Q: What does GLLB-SC give for TaVO5 (space group P2/m) (+3% biaxial strain in the (001) plane)?
A: The theoretical band gap is 1.85 eV.

Q: What does r²SCAN give for GaVC2 (space group P3m1) (+3.6% biaxial strain in the (0001) plane)?
A: The theoretical band gap is 0.00 eV.

Task: estimate the r²SCAN result for Pb₃Y₅ (space group P6₃/mcm, #193) (+3% equibiaxial strain in (101̄0)).
Answer: theoretical band gap 0.00 eV

Q: What does r²SCAN give for Fe₃Y (space group R3̄m, #166) (+2% equibiaxial strain in (0001))?
A: The theoretical band gap is 0.00 eV.

Experiment gives ZnSe0.5Te0.5 (alloy, F-43m) a band gap of 2.12 eV.
Task: estimate the HSE06@PBE result for Zn2SeTe (space group P3m1).
Answer: theoretical band gap 1.36 eV

Task: estimate the PBE+D3(BJ) result for Tl₃Lu (space group Pm3̄m, #221).
Answer: theoretical band gap 0.00 eV

Q: What does HSE06@PBE give for ordered Mo₀.₇₅W₀.₂₅S₂ (space group Pmm2, #25) (+1.6% equibiaxial strain in (010))?
A: The theoretical band gap is 1.20 eV.

Q: What does r²SCAN give for YGe₃ (space group Cmcm, #63) (-3% equibiaxial strain in (001))?
A: The theoretical band gap is 0.00 eV.

Q: What does PBE give for SnPt₂YP (space group P4/nmm, #129)?
A: The theoretical band gap is 0.00 eV.

When unstrained SnS0.25Se0.75 (alloy, Pnma) is measured, the band gap is 0.99 eV (77 K).
Task: estimate the LDA result for ordered SnS₀.₂₅Se₀.₇₅ (space group Pmm2, #25) (in the Pb₄SSe₃ lattice).
Answer: theoretical band gap 0.00 eV

Task: estimate the rev-vdW-DF2 result for Sc₂Y₂BN₅ (space group R3m, #160).
Answer: theoretical band gap 0.00 eV

Q: What does HSE06@PBE give for ZrGe₂SiO₈ (space group Cmmm, #65) (+1.6% equibiaxial strain in (001))?
A: The theoretical band gap is 3.96 eV.

When unstrained Si3N4 (P31c) is measured, the optical gap is 5.6 eV (powder, diffuse reflectance edge).
Q: What does revPBE+D3(BJ) give for alpha-Si3N4 (space group P31c) (+2.4% biaxial strain in the (11-20) plane)?
A: The theoretical band gap is 4.59 eV.

Task: estimate the PBE0@PBE result for a 2D slab of ordered HfSe₁.₅S₀.₅ (uniaxial strain εxx = -0.8%, x ∥ shortest lattice vector).
Answer: theoretical band gap 1.90 eV

Task: estimate the LDA result for Na4HgAs2 (space group R-3m).
Answer: theoretical band gap 0.55 eV

Task: estimate the PBEsol result for Cd5SSe4 (space group R3m) (+3% biaxial strain in the (001) plane).
Answer: theoretical band gap 0.40 eV